Simulation summary

Task: estimate the DFT-r2SCAN result for rhombohedral potassium calcium iodide (space group R-3).
Answer: effective mass of electrons 0.33 m_0

Q: What does DFT-r2SCAN give for tetragonal Nb<sub>3</sub>Pt<sub>4</sub> (space group I4/mmm)?
A: The electronic density of states near the Fermi level (within about 0.2 eV) is 0.576 states/eV per atom.

Q: What does DFT-r2SCAN give for cubic AuIn (space group Pm-3m) (remark: without LO-TO splitting)?
A: The highest optical phonon frequency at Γ is 74 cm⁻¹.

Q: What does DFT-PBEsol give for cubic CaPdAg<sub>4</sub> (space group F-43m) (+1% (111) biaxial strain, out-of-plane dimension fixed)?
A: The electronic density of states near the Fermi level (within about 0.2 eV) is 0.268 states/eV per atom, the ΔE vs. the undeformed cell is 2.436 meV per atom and the average in-plane stress (σ<sub>xx</sub> + σ<sub>yy</sub>)/2 (tensile > 0) is 2.041 GPa.

Task: estimate the DFT-r2SCAN result for tetragonal Zr<sub>2</sub>PdSb<sub>3</sub> (space group P-4m2) (+3% (001) biaxial strain, out-of-plane dimension fixed) (remark: without LO-TO splitting).
Answer: highest optical phonon frequency at Γ 169 cm⁻¹

Task: estimate the DFT-r2SCAN result for tetragonal PdIn<sub>2</sub> (space group I4/mcm) (-0.8% biaxial strain parallel to (100)).
Answer: unit-cell parameter c 5.657 Å, D<sub>calc</sub> 9.139 g/cm^3, ⟨d<sub>NN</sub>⟩ 2.825 Å, minimum distance from In to its nearest neighbors 2.825 Å, maximum distance from In to its first-shell neighbors 3.591 Å and lattice strain perpendicular to the (100) planes 0.889 %

Task: estimate the DFT-PBEsol result for tetragonal Fe<sub>3</sub>GaAl<sub>2</sub> (space group P4/mmm).
Answer: electronic density of states near the Fermi level (within about 0.2 eV) 1.086 states/eV per atom, spin polarization ratio near the Fermi energy -70.93 % and highest spin magnetic moment among all atomic sites 0.789 μB

Task: estimate the DFT-HSE06 result for wolframite nickel(II) tungstate (-0.75% biaxial strain parallel to (010)) (remark: not the ground state).
Answer: lowest optical phonon frequency at Γ (imaginary shown as negative) 97.22 cm⁻¹

Q: What does DFT-PBEsol give for monoclinic Cs<sub>2</sub>Cd<sub>2</sub>SSe<sub>2</sub> (space group C2/m) (-2% biaxial strain parallel to (100))?
A: The ΔE vs. the undeformed cell is 3.332 meV per atom and the average in-plane stress (σ<sub>xx</sub> + σ<sub>yy</sub>)/2 (tensile > 0) is -0.839 GPa.

Task: estimate the DFT-r2SCAN result for tetragonal Tl<sub>2</sub>MnSnSe<sub>4</sub> (space group I-42m) (lattice fixed to that of Tl<sub>2</sub>MnSnTe<sub>4</sub>) (remark: doubtful: the result may have an error that comes from the set-up or the analysis).
Answer: highest spin magnetic moment among all atomic sites 4.537 μB

Task: estimate the DFT-PBEsol result for orthorhombic MnGa (space group Cmcm) (shear strain of +3.6% between the [100] and [010] directions).
Answer: net magnetic moment μ 1.22 Bohr magnetons per atom

Q: What does DFT-r2SCAN give for rhombohedral B<sub>2</sub>NP (space group R3m) (+0.75% biaxial strain parallel to (0001))?
A: The volume per atom is 8.9 Å^3/atom.

Q: What does SOGGA give for monoclinic Zn<sub>2</sub>HgSe<sub>2</sub>Te (space group Cm) (shear strain of +0.75% between the [100] and [010] directions) (remark: without LO-TO splitting)?
A: The highest optical phonon frequency at Γ is 212 cm⁻¹.

Measurements on PbO2 (P42/mnm) find a volume of 13.88 Å³/atom (diffraction).
Task: estimate the SevenNet-0 (machine-learned potential) result for orthorhombic lead(IV) oxide (space group Pnma).
Answer: volume per atom 14.1 Å^3/atom

Task: estimate the DFT-PBEsol result for AlB2N2P (space group I-4m2).
Answer: lowest optical phonon frequency at Γ (imaginary shown as negative) 277.3 cm⁻¹

Q: What does evGW0@r²SCAN give for monoclinic CaMg<sub>2</sub>Ga<sub>2</sub>N<sub>4</sub> (space group Cm) (lattice fixed to that of CaMg<sub>2</sub>Al<sub>2</sub>N<sub>4</sub>)?
A: The theoretical direct gap E<sub>g</sub>,dir is 3.299 eV.